Simulation summary

| Compound | Space group | Functional | Remark | E_f [eV atom⁻¹] | experiment |
|---|---|---|---|---|---|
| Ta3Nb2VN6 | P-6 | PET-OMat-S (machine-learned potential) | - | -1.07 | - |
| A15 Ta3Sb | - | WC | doubtful: it includes the strain energy of another functional's geometry | -0.13 | - |
| GaIn3TeSe3 | #156 | DFT-LDA | doubtful: it includes the strain energy of another functional's geometry | -0.43 | - |
| CuAl2-type NiZr2 | - | GGA-PBE | - | -0.34 | formation enthalpy = -93.5 kJ/mol (by direct synthesis calorimetry) |